{"compound": "Cs3RbV2O7", "space_group": "#12", "method": "r²SCAN shifted to the HSE06 gap", "refractive index at 589 nm at 38° to the c axis": 1.76, "RI at 589 nm (along b)": 1.84, "index of refraction at 25° to the a-axis for a wavelength of 589 nm": 1.85}
{"compound": "Ca4Pd", "space_group": "Ibam", "method": "r²SCAN", "atomic volume [A^3/atom]": 34.7}
{"compound": "La12Co6Ga", "space_group": "Im-3", "method": "r²SCAN", "density of states at the Fermi energy [per eV per atom]": 0.81}
{"compound": "Rb3CeV2O8", "space_group": "#164", "method": "HSE06", "maximum absolute local magnetic moment on Ce (atomic-sphere integration) [Bohr magnetons]": 0.94}
{"compound": "Ti2FeNi", "space_group": "#123", "method": "r²SCAN", "number of electrons in occupied 3d states per Ti atom": 2.9, "mean energy of the filled titanium 3d states measured from the Fermi level [eV]": -2.26, "number of electrons in occupied 3d states per Fe atom": 6.9, "mean energy of the filled iron 3d states measured from the Fermi level [eV]": -2.04, "number of electrons in occupied 3d states per Ni atom": 8.8, "mean energy of the filled nickel 3d states measured from the Fermi level [eV]": -2.59}
{"compound": "rock-salt titanium carbide", "space_group": "#225", "method": "r²SCAN", "elastic constant C11 [GPa]": 531, "elastic constant C12 [GPa]": 130, "elastic constant C44 [GPa]": 188, "measured": "C11 = 513 GPa (halite, single crystal), C12 = 113 GPa (cubic, single crystal, 298 K), C44 = 175 GPa"}
{"compound": "Ca8B3N8", "space_group": "#12", "method": "r²SCAN", "PDOS(EF) of calcium 3d orbitals per eV per atom of Ca": 0.069, "PDOS(EF) of boron 2p orbitals per eV per atom of B": 0.037, "PDOS(EF) of nitrogen 2p orbitals per eV per atom of N": 0.035}
{"compound": "La2Ru2I", "space_group": "#194", "method": "r²SCAN+rVV10", "CIELAB lightness": 72, "a* value": 2, "b* (CIELAB color)": -4, "C*": 5}
{"compound": "Hf3ZrSb2P2", "space_group": "#156", "method": "r²SCAN", "interband contribution to ε2 at 0.5 eV": 56, "interband contribution to ε2 at 0.75 eV": 42, "interband contribution to ε2 at 1 eV": 33, "interband contribution to ε2 at 1.25 eV": 28, "interband contribution to ε2 at 1.5 eV": 24, "interband contribution to ε2 at 2 eV": 13}
{"compound": "SrZr(BO3)2", "space_group": "#148", "method": "r²SCAN", "K/G": 2.27, "vl [km/s]": 6.59, "transverse wave speed cT [km/s]": 3.47, "average speed of sound [km/s]": 3.88, "Debye temp. [K]": 501, "minimal lattice thermal conductivity (k_min) [W m⁻¹ K⁻¹]": 1.4}
{"compound": "Ti2TeSe6", "space_group": "C2/m", "method": "r²SCAN+rVV10", "heat of formation [eV per atom]": -0.84}
{"compound": "Ba2MgPt3Ga4", "space_group": "#115", "method": "r²SCAN", "shortest Pt–Ga bond length [Å]": 2.59, "shortest Mg–Ga bond length [Å]": 2.68, "shortest Ba–Ga bond length [Å]": 3.44}
{"compound": "Rb2KUCl8", "space_group": "P2/m", "method": "r²SCAN+U", "shortest U–Cl bond length [Å]": 2.53, "shortest K–Cl bond length [Å]": 2.94, "shortest Rb–Cl bond length [Å]": 3.08}
{"compound": "Ba2Sb2O2Se3", "space_group": "#12", "method": "HSE06", "computed minimum direct energy gap [eV]": 1.45, "computed fundamental gap including spin–orbit effects [eV]": 1.38, "computed min. direct gap (incl. SOC) [eV]": 1.38}
{"compound": "Ca2FePdO6", "space_group": "#12", "method": "r²SCAN+U", "K/G": 3.29, "vl [km/s]": 6.65, "transverse wave speed cT [km/s]": 3.10, "average speed of sound [km/s]": 3.49, "Debye temp. [K]": 463, "minimal lattice thermal conductivity (k_min) [W m⁻¹ K⁻¹]": 1.4}
{"compound": "U(PO4)F", "space_group": "#62", "method": "r²SCAN+U", "average Bader volume of U [Å³]": 16.1, "average Bader volume of P [Å³]": 2.8, "average Bader volume of O [Å³]": 15.7, "average Bader volume of F [Å³]": 15.0}